hexagonal YMg₂ (space group P6/mmm, #191)
functional: BLYP
E_f: -0.09 eV per atom
lab value: YMg2 (P63/mmc): formation enthalpy -42.61 kJ/mol (calorimetry)